First-principles data

[DFT (PBEsol)] MnTiCl₆, isolated sheet, -2.4% in-plane biaxial strain: electron affinity = 5.50 eV
[GFN1-xTB (tight binding)] ordered Zr₀.₂₅Ti₀.₇₅O₂ in Cm, no. 8, -3% (100) biaxial strain: volume = 11.0 A^3/atom
[HSE06@PBE] YNbO₄ in I4̄m2, no. 119, +2.4% (100) biaxial strain: calculated bandgap energy = 3.81 eV; vs observed: unstrained YNbO4 (C2/c): band gap = 4.4 eV (transmittance)
[DFT (PBEsol)] WIn₂B₂ in Imm2, no. 44: electronic density of states near the Fermi level (within about 0.2 eV) = 0.324 states/eV per atom
[MACE-MPA-0+D3(BJ) (machine-learned potential)] RbInZr₂O₆ in I4̄2m, no. 121, under an applied pressure of 2 GPa: volume = 13.6 A^3/atom
[DFT (r2SCAN)] TaSnSe₄, isolated sheet (remark: doubtful: it includes the strain energy of another functional's geometry): ΔHf = -0.62 eV per atom
[WC] delta′-NbN, input structure in space group P63/mmc (remark: doubtful: it includes the strain energy of another functional's geometry): ΔHf = -1.53 eV per atom; vs observed: NbN (ε, hexagonal, P63/mmc): formation enthalpy = -234 kJ/mol
[PBE+D3] Be₂Zn₂S₃Se in P3m1, no. 156: harmonic average of the effective mass of holes over crystal directions = 0.414 m₀
[DFT (PBEsol)] Ni2SO in P4/mmm (remark: doubtful): volume = 10.8 A^3/atom
[SevenNet-l3i5+D3(BJ) (machine-learned potential)] ordered AlAs₀.₇₅Sb₀.₂₅ in Cm, no. 8: volume = 24.5 A^3/atom
[DFT (PBE)] ZnHgBr4, sheet, +3.6% biaxial strain in its plane: VBM depth below vacuum = 7.12 eV
[PBE+U] Pb2SnTiO6 in P4/mmm: calculated bandgap energy = 2.07 eV
[DFT (LDA)] AlB₂Sb₃ in P3̄m1, no. 164: volume = 20.5 A^3/atom
[rev-vdW-DF2] SnCdSeTe, isolated sheet (remark: doubtful): E_vac − EF = 4.63 eV
[PET-OMat-S (machine-learned potential)] ScGa₃O₆ in Cm, no. 8: volume = 11.1 A^3/atom
[SevenNet-0+D3(BJ) (machine-learned potential)] HfTe5 in Cmcm, +2% biaxial strain in the (010) plane: E_strained − E_unstrained = 5.107 meV atom⁻¹, mean biaxial stress (tension positive) = 1.229 GPa
[DFT (PBE)] WP in P6̄m2, no. 187: volume = 14.7 A^3/atom; vs observed: WP (Pnma): volume = 14.39 Å³/atom (diffraction)
[DFT (PBEsol)] YSc2In2N5 in Cm, +2% biaxial strain in the (001) plane, other dimensions held: mean NN distance = 2.275 Å, min. Y–1NN distance = 2.341 Å, maximum first-shell bond length around yttrium = 2.417 Å
[GFN1-xTB (tight binding)] InGaAlAs₃ in P3m1, no. 156: volume = 23.8 A^3/atom
[DFT (PBEsol)] NaNbS₂ in P6₃/mmc, no. 194, -3% (112̄0) biaxial strain: lattice parameter a = 3.316 Å, lattice parameter c = 13.76 Å, D_calc = 4.456 g/cc, mean NN distance = 2.517 Å, min. Nb–1NN distance = 2.450 Å, maximum first-shell bond length around niobium = 2.481 Å; vs observed: unstrained NaNbS2 (P63/mmc): a = 3.336, c = 14.52 Å
[rev-vdW-DF2] ordered W₀.₂₅Mo₀.₇₅O₃ in Pm, no. 6, +1.5% biaxial strain parallel to (001), zero out-of-plane strain: mean NN distance = 1.782 Å, min. W–1NN distance = 1.712 Å, maximum first-shell bond length around tungsten = 2.132 Å
[DFT (PBE)] ordered Mg₀.₅Zn₀.₅F₂ in I4₁/amd, no. 141: volume = 10.6 A^3/atom
[DFT (PBEsol)] PtNi3 in Pmmm: magnetization M = 0.59 μB/atom; vs observed: Ni0.75Pt0.25 (alloy): saturation moment per atom = 0.44 μB
[PET-OMat-S (machine-learned potential)] Fe₂CoPd in P4/mmm, no. 123, -1.5% (001) biaxial strain (remark: without LO-TO splitting): highest Γ-point phonon frequency = 241 cm^-1
[optB88-vdW] Si₂CGe in P4̄m2, no. 115: ΔHf = 0.34 eV per atom
[DFT (PBE)] fcc Cu: volume = 11.8 A^3/atom; vs observed: volume = 11.60 Å³/atom (diffraction)
[DFT (PBEsol)] Cu2O in Pn-3m: lowest optical phonon frequency at Γ (imaginary shown as negative) = 67.54 cm^-1
[DFT (PBEsol)] monoclinic GaAlO₃ in C2/m, no. 12, +1.6% uniaxial strain parallel to [100]: lattice parameter a = 12.30 Å, unit-cell edge length b = 2.983 Å, lattice parameter c = 5.687 Å, D_calc = 4.737 g/cc, mean NN distance = 1.808 Å, min. O–1NN distance = 1.765 Å
[DFT (PBE)] NbRu₂Al in Fm3̄m, no. 225: ΔHf = -0.65 eV per atom
[DFT (LDA)] MgZnO2 in R3m: ΔHf = -2.34 eV per atom
[AM05] ZnSiN₂ in P3m1, no. 156: volume = 10.5 A^3/atom
[revPBE+D3(BJ)] hcp Al in P63/mmc, started as hcp: calculated bandgap energy = 0.00 eV; vs observed: Al (Fm-3m): band gap = 0 eV (a metal, no gap)